Computed values

According to DFT-LDA, a (010)-oriented surface of Al3CuCoRh in Amm2 (film thickness 8.3 Å) has a density of states within about 0.2 eV of the Fermi level of 0.417 states/eV per atom.

According to PBEsol0, Zr_Ru in RuLaBa2O6 in P-1 (1/4 substitution) (remark: not the ground state; doubtful) has a computed widest gap near the Fermi level of 1.002 eV.

According to GGA-PBEsol, Tl_In (site 2 of 2) in InPd in P6/mmm (1/18 substitution) has a substitution energy of 0.63 eV.

According to GW (G0W0@r2SCAN), a sheet of bismuth telluride in R3m (3-layer stack) has a computed band gap of 0.91 eV. Experiment gives Bi2Te3 (rhombohedral tetradymite, R-3m) a band gap of 0.14 eV (film, 10 layers, 300 K, ARPES).

At the GGA-PBEsol level, a neutral Al vacancy (site 1 of 4) in Mo3Cu4Al4 in Cm (33-atom cell, from the pure elements) shows a formation energy of 2.51 eV.

According to GGA-PBEsol, Pt2RuZr6Si6 in Immm has a volume of 16.6 Å³ per atom.

According to MACE-MPA-0 (machine-learned potential), Ga_Al in Al2BeSiN4 in I-42m (1/16 substitution) has a substitution energy of 1.85 eV.

According to PBEsol+DMFT, the (100) surface of CaMnAsH in P4/nmm (5.7 Å film) has a largest lasting moment of a d shell in the paramagnet of 3.261 μB and a largest instantaneous moment of a d shell of 3.453 μB.

At the r²SCAN level, the (10-10) surface of BaRh2Sb in R-3m (3.9 Å film) shows a work function of 2.84 eV.

At the BEEF-vdW level, GaAgBaGe2 in I-4m2 shows a density of states within about 0.4 eV of the Fermi level of 0.344 states/eV per atom.

According to r2SCAN+D3(BJ), neutral v_Hf (site 1 of 2) in NbZr2Hf2S10 in P3m1 (45-atom supercell) (remark: doubtful: the cells may differ in a second way, such as a distortion that only some of them made, so their differences needn't come from the stated change) has a density of states within about 0.4 eV of the Fermi level of 0.153 states/eV per atom.

According to r²SCAN, Re_Mn in MnCl2Br2 in P-1 (1/6 substitution) has a net spin moment of the cell of 18 μB and a largest spin moment on one atom of 3.263 μB.

At the r2SCAN+SOC level, neutral v_Zr (site 3 of 3) in TiZr3As4 in P3m1 (32-atom simulation cell, with respect to the elemental phases) (remark: doubtful: it includes the strain energy of another functional's geometry) shows a formation energy of 3.06 eV.

According to GGA-PBEsol, iron diboride in P6_3/mmc has a density of states within about 0.2 eV of the Fermi level of 0.450 states/eV per atom.

At the r²SCAN level, Sb_Ge (site 4 of 9) in Ge9Si in Cm (1/45 substitution) shows a lattice constant a of 13.32 Å, a lattice constant b of 4.015 Å, a lattice constant c of 9.832 Å, a mean distance from the doped site to its 4 nearest neighbours of 2.642 Å and a change in volume per atom of 1.566 %.

According to GGA-PBEsol, a neutral Rh vacancy in Sc4RhPd2Au in R-3m (32-atom cell, from the pure elements) has a formation energy of 2.36 eV.

According to WC, Pd3Pt in P-6m2 has a density of states within about 0.4 eV of the Fermi level of 1.737 states/eV per atom.

According to r²SCAN, neutral Ar_i in SnSc8Sb5 in I-4 (28-atom simulation cell, with respect to the elemental phases) has a formation energy of 5.79 eV.

At the r2SCAN+D3(BJ) level, Ga3In3Se5Te in P3m1 shows a lattice constant a of 3.942 Å and a lattice constant c of 24.92 Å.

At the r2SCAN+SOC level, a (100)-oriented surface of TaBa2As3 in Cmcm (film thickness 19.2 Å) (remark: doubtful: it includes the strain energy of another functional's geometry) shows a surface energy of 0.62 J/m².

At the PET-OMAD-S (machine-learned potential) level, neutral P_Al (site 5 of 6) in Al6P3AsSb2 in Pm (24-atom simulation cell, with respect to the elemental phases) shows a formation energy of 2.25 eV.

At the rVV10 level, Hf_Sb in Bi2Sb2STe5 in P-1 (1/6 substitution) (remark: doubtful) shows a substitution energy of -2.03 eV.

According to vdW-DF2, neutral v_Ga (site 4 of 4) in Al2Ga2N3As in Cm (32-atom simulation cell, with respect to the elemental phases) (remark: doubtful: it includes the strain energy of another functional's geometry) has a formation energy of -1.60 eV.

According to r²SCAN, neutral v_O (next to 6 Mg) in NiCoMg6O8 in P4/mmm (32-atom supercell) has a mean outward shift of the defect site's first shell of neighbours of 0.091 Å and a largest shift of a host atom of 0.142 Å.